Task: estimate the r²SCAN result for SrSiF6 (P42/mcm).
Answer: E<sub>f</sub> -3.78 eV/atom

Task: estimate the r²SCAN result for Nb<sub>6</sub>InAl (F4<sub>1</sub>32).
Answer: total magnetic moment per atom 0.00 μB per atom

Q: What does PBEsol give for CuV<sub>4</sub>Te<sub>4</sub> (I4/m)?
A: The largest atomic magnetic moment is 1.05 μ_B, the volume magnetization μ<sub>0M</sub> is 0.00 T, the abs(P(E<sub>F</sub>)) is 0.0 % and the FM stabilisation energy against the most favourable competing order is -27 meV per magnetic atom.

Task: estimate the PBE result for Rb2WO4 (C2/m).
Answer: total magnetic moment per atom 0.00 μB per atom

Task: estimate the r2SCAN+U result for lepidocrocite (FeO(OH)) (Cmc2<sub>1</sub>).
Answer: bulk modulus K 93 GPa
In the lab, FeO(OH) (goethite, Pnma) shows a bulk modulus of 140.3 GPa (298 K, fitted with K' = 4.6, diamond anvil cell XRD).

Q: What does PBE give for pseudobrookite CoTi<sub>2</sub>O<sub>5</sub>?
A: The theoretical band gap is 0.71 eV.

Q: What does r2SCAN+rVV10 give for BiRhO<sub>3</sub> (Pnma)?
A: The mean atomic volume is 12.1 Å3/atom.

Q: What does r²SCAN give for PrLuO<sub>3</sub> (Cmcm)?
A: The calculated density is 8.58 g/cm^3.

Q: What does r²SCAN give for CdFeS<sub>2</sub> (P-4m2)?
A: The calculated density is 4.32 g/cm^3, the energy above the convex hull of competing phases is 66 meV per atom and the cohesive energy E<sub>c</sub> is 3.52 eV/atom.

Task: estimate the r²SCAN result for ThRu<sub>2</sub>Si<sub>2</sub> (I4/mmm).
Answer: total magnetic moment per atom 0.00 μB per atom

Q: What does r²SCAN give for β-MoGe2 (I4/mmm)?
A: The calculated density is 8.88 g/cm^3, the cohesive energy E<sub>c</sub> is 4.56 eV/atom and the electronic density of states at the Fermi level N(E<sub>F</sub>) is 0.116 per eV per atom.
Experiment gives MoGe2 (I4/mmm) a density of 8.91 g/cm³ (β, MoSi2 type, calculated from X-ray cell).

Q: What does r²SCAN give for Cu<sub>3</sub>Ti<sub>2</sub>O<sub>6</sub> (C2/m) (remark: the magnetic order is undecided)?
A: The largest atomic magnetic moment is 0.65 μ_B, the volume magnetization μ<sub>0M</sub> is 0.00 T and the FM stabilisation energy against the most favourable competing order is -0.5 meV per magnetic atom.

Task: estimate the r²SCAN result for MgCd<sub>2</sub>Tl (Fm-3m).
Answer: E<sub>f</sub> 0.10 eV/atom

Task: estimate the r2SCAN+rVV10 result for NbMo<sub>3</sub>Be<sub>3</sub> (P-6m2).
Answer: total magnetic moment per atom 0.00 μB per atom

Task: estimate the r2SCAN+U result for Sr<sub>2</sub>MnO<sub>2</sub>Cl<sub>2</sub> (I4/mmm).
Answer: largest atomic magnetic moment 4.05 μ_B, volume magnetization μ<sub>0M</sub> 0.00 T and FM stabilisation energy against the most favourable competing order -51 meV per magnetic atom

Task: estimate the r2SCANh result for double perovskite LiLa<sub>2</sub>SbO<sub>6</sub>.
Answer: theoretical band gap 5.97 eV

Q: What does r²SCAN give for KAgY<sub>2</sub>Se<sub>4</sub> (Imma)?
A: The E<sub>f</sub> is -1.68 eV/atom.

Q: What does r2SCAN+U give for LiMnO<sub>2</sub> (P-42<sub>1</sub>m)?
A: The total magnetic moment per atom is 0.00 μB per atom.

Q: What does a Pourbaix diagram (r2SCAN, with tabulated energies of ions and oxides) give for Na<sub>5</sub>Cu<sub>4</sub>O<sub>9</sub> (C2/m) (pH: 7)?
A: The Pourbaix decomposition energy at pH 7 and 1.23 V is 0.34 eV/atom, the dissolved plus gaseous atom fraction on an O- and H-free basis (pH = 7, E = 1.23 V) is 56 % and the PBR based on oxygen-containing solid products (pH 7, 1.23 V) is 0.4.

Task: estimate the r2SCAN+rVV10 result for MnNi<sub>4</sub>Ge (F-43m).
Answer: largest atomic magnetic moment 3.94 μ_B, volume magnetization μ<sub>0M</sub> 0.94 T, abs(P(E<sub>F</sub>)) 52 % and FM stabilisation energy against the most favourable competing order 124.6 meV per magnetic atom

Q: What does r²SCAN give for AuTa<sub>5</sub>AsN<sub>3</sub> (P3m1) (nonmagnetic calculation)?
A: The E<sub>f</sub> is -0.68 eV/atom.

Q: What does r²SCAN give for CuMn3Cr4O12 (Imm2) (remark: the magnetic order is undecided)?
A: The total magnetic moment per atom is 1.10 μB per atom.

Q: What does HSE06 give for PbHfO<sub>3</sub> (R3c)?
A: The theoretical minimum direct band gap is 4.17 eV, the theoretical band gap with SOC is 3.90 eV, the calculated density is 10.00 g/cm^3 and the energy above the convex hull of competing phases is 31 meV per atom.
Measurements on PbHfO3 (perovskite, Pbam) find a band gap of 3.4 eV (optical measurement).

Q: What does r²SCAN give for Na<sub>3</sub>Li<sub>2</sub>PdBi<sub>2</sub> (P-4m2)?
A: The total magnetic moment per atom is 0.00 μB per atom.